Simulation summary

Formula  Space group  System  Functional  Result  measured
beta-Co  -  -1% uniaxial strain parallel to [001]  EAM (force field)  mean atomic volume 11.3 A^3/atom  unstrained Co (Fm-3m): volume 11.17 Å³/atom (diffraction)
NiPtCu3  No. 44  -  HSE06  calculated electronic band gap 0.00 eV  -